Computed values

## GaNb4C2P (space group P-6m2), pressure: 4.5 GPa
DFT (r2SCAN) results
volume: 14 Å3/atom

## Ba2SrY3Ag3Ga3 (space group Imm2)
DFT (PBEsol) results
volume: 26 Å3/atom

## SiGe4C3 (space group I-42m), (100) plane strained biaxially by +4.5%
DFT (r2SCAN) results
volume: 15 Å3/atom

## EuCu2Al3 (space group P6/mmm)
DFT (r2SCAN) results
volume: 17 Å3/atom

## Al3GaMg2O8 (space group R3m), (10-10) plane strained biaxially by +2.4%
SevenNet-l3i5 (machine-learned potential) results
volume: 10 Å3/atom

## Pd2ZrMg (space group P6_3/mmc)
WC results
volume: 18 Å3/atom

## In4Ca3O9 (space group R32)
SevenNet-l3i5 (machine-learned potential) results
volume: 14 Å3/atom

## Ru6TiGe6 (space group P6/mmm)
PET-OMat-S (machine-learned potential) results
volume: 16 Å3/atom

## Cd5MgSe6 (space group P-62m)
hybrid DFT (HSE06) results
volume: 27 Å3/atom

## ordered Mg0.5Cd0.5S (space group P3m1)
PET-MAD-S 1.6 (machine-learned potential) results
volume: 24 Å3/atom

## 4H-silver, uniaxial [11-20] strain of -2%
MACE-MPA-0 (machine-learned potential) results
volume: 18 Å3/atom
expt.: unstrained Ag (P63/mmc): volume 18.04 Å³/atom (diffraction)

## C4H3N3 (space group Pc)
HSE06+D3 results
volume: 11 Å3/atom
expt.: volume 10.74 Å³/atom (158 K, diffraction)